Formula, Symmetry, Case, Functional, Remark, Formation enthalpy [eV atom⁻¹], experiment
ZrPtSi, F-43m, -, PBEsol, -, -1.1, -
NaCl-type calcium telluride, -, -, LAK, doubtful: it includes the strain energy of another functional's geometry, -1.7, formation enthalpy -63 kcal/mol
TiTaSi4, F222, -, r²SCAN, -, -0.5, -
ordered In0.25Al0.75, P63/mmc, -, r²SCAN, doubtful: it includes the strain energy of another functional's geometry, 0.2, -
K4AgAuSb2, C2/m, -, SCAN, doubtful: it includes the strain energy of another functional's geometry, -0.6, -
In2GaBAlSb5, C2, -, PET-OMat-S (machine-learned potential), -, 0.1, -
B6AsP2Sb3, P31m, -, SevenNet-l3i5 (machine-learned potential), -, 0.1, -
ordered SnS0.5Se1.5, P21/m, "freestanding sheet, 1 layer", PET-OMAD-S+D3(BJ) (machine-learned potential), -, -0.3, -
In3P2As, Cm, -, LAK, doubtful: it includes the strain energy of another functional's geometry, -0.4, -
ordered Sn0.5Ge0.25Si0.25, R3m, -, LDA, -, 0.2, -
TiNb2TaAl8, Cm, -, PBE, doubtful: it includes the strain energy of another functional's geometry, -0.3, -
orthorhombic nickel monosilicide, Pnma, -, revPBE, doubtful: it includes the strain energy of another functional's geometry, -0.4, "formation enthalpy -20.5 kcal/mol (298 K, listed as formation energy)"
ordered In0.5Ga0.5As0.75Sb0.25, R3m, -, PBEsol, -, -0.2, -
Bi5SbTe9, Cm, "freestanding sheet, 1 layer", PBE+D3(BJ), -, -0.1, -
HfSnGe2Si4O16, C2, -, PBEsol, doubtful: it includes the strain energy of another functional's geometry, -2.4, -
ordered BiSbSe0.5Te2.5, Cm, -, PBE+D3(BJ), -, -0.2, -
cinnabar mercury telluride, -, -, PET-OMAD-S (machine-learned potential), -, -0.1, HgTe (F-43m): formation enthalpy -33.9 kJ/mol (298 K)
AuCu2Sn, Ama2, -, PET-OMAD-S (machine-learned potential), -, 0.0, -
MoSeTe, P63mc, "freestanding sheet, 1 layer", rSCAN, doubtful: it includes the strain energy of another functional's geometry, -0.5, -
orthorhombic platinum monogermanide, -, -, PBEsol, -, -0.5, "formation enthalpy -90.79 kJ/mol, or -0.4705 eV/atom (direct synthesis calorimetry)"
Sc2V, P-6m2, -, PBEsol, -, 0.3, -
InSbSe3, R3m, "freestanding sheet, 1 layer", PBE+D4, -, -0.3, -
Sn2GeSi3C6, P-62m, -, LDA, -, 0.9, -
CsCdBr3, P63/mmc, -, PET-MAD-S 1.6 (machine-learned potential), -, -1.6, "formation enthalpy -743 kJ/mol (powder, 298.1 K, solution calorimetry)"
ordered Zn2.5Cd0.5WN4, P1, -, LDA, doubtful: it includes the strain energy of another functional's geometry, -0.6, -
Rb2Al2As2O7, Imm2, -, LAK, doubtful: it includes the strain energy of another functional's geometry, -2.4, -
TiSiGe, P2/c, -, SevenNet-l3i5 (machine-learned potential), -, -0.5, -
NbSnS4, P2/m, "freestanding sheet, 1 layer", PBE+D3(BJ), -, -0.7, -
Na6ZnS4, P63mc, -, PBEsol, -, -1.1, -
Hf5ScFeSb2, Amm2, -, PBE, -, -0.4, -
ordered Hf0.5Zr0.5O2, Cmmm, -, WC, doubtful: it includes the strain energy of another functional's geometry, -3.6, -
LiIn, Pm-3m, -, PBEsol, -, -0.3, -